First-principles data

[DFT-PBEsol] ZnIn2SeS3 (Cm) (remark: doubtful): average high-frequency dielectric constant = 6.889, directionally averaged long-wavelength refractive index = 2.625
[DFT-r2SCAN] ordered In0.8Al0.2P0.2As0.8 (I-4m2), Zn incorporated on the In sublattice (next to 2 As and 2 P), 1 in 12: lattice constant a = 4.189 Å, c-axis length = 29.93 Å, mean dopant–neighbour distance over the 4 closest atoms = 2.435 Å, relative variation of the volume per atom = -1.666 %
[DFT-r2SCAN] EuTiO3Cl (C2/m), (100) surface plane, 9.3 Å film: CBM depth below vacuum = 5.79 eV
[DFT-PBEsol] AlNbCN (P3m1), (11-20) surface plane, 8.1 Å film: workfunction = 3.75 eV
[DFT-HSE06] Ba2RuAlO6 (R-3m), neutral antisite Ru on the Al sublattice (site 2 of 2), 40-atom cell, from the pure elements (remark: not the ground state; doubtful: it includes the strain energy of another functional's geometry): E_f = 5.24 eV
[DFT-PBEsol] Nb4W3, (0001)-cut slab, about 13 Å thick ({111} on the underlying cubic axes), with Mo for the outermost W: calculated band gap = 0.00 eV
[HISS] CoSeBr (C2/m), nanosheet, 4 layers: valence band maximum below the vacuum level = 6.62 eV
[PET-MAD-S 1.6 (machine-learned potential)] Y4ScCu5 (P4/mmm), (101) surface plane, 13.3 Å film: surface energy σ = 1.48 J m-2
[HISS] In3AsSSe2 (Pmn2_1), (100) surface plane, 10.3 Å film: valence band maximum below the vacuum level = 6.35 eV
[DFT-PBEsol] FeSO4 (Pmn2_1), (100) surface plane, 5.9 Å film (remark: not the ground state): total magnetic moment per atom = 0.67 Bohr magnetons per atom
[DFT-r2SCAN] Mg2Au3AgHg3 (Cm): calculated band gap = 0.00 eV
[PET-OMat-S+D3(BJ) (machine-learned potential)] ordered Hg0.2Zn0.8Se0.2Te0.8 (R3m): softest optical mode frequency at q = 0 (negative if unstable) = 21.05 cm^-1
[DFT-r2SCAN] Sc2HfIr2 (P-3m1), (11-20) surface plane, 4.5 Å film: calculated band gap = 0.00 eV
[SG4] CaCoGa4 (Pmma), (001) surface plane, 13.5 Å film: electronic DOS in a window of about ±0.2 eV centered on the Fermi energy = 0.494 states/eV per atom
[rVV10] SnSSe (Pccm): calculated band gap = 1.05 eV; vs measured: SnSSe (alloy, P-3m1): band gap 1.59 eV (nanostructure, diffuse reflectance)
[PET-OMat-S (machine-learned potential)] MnFe3 (P4/mmm): enthalpy of formation = 0.04 eV per atom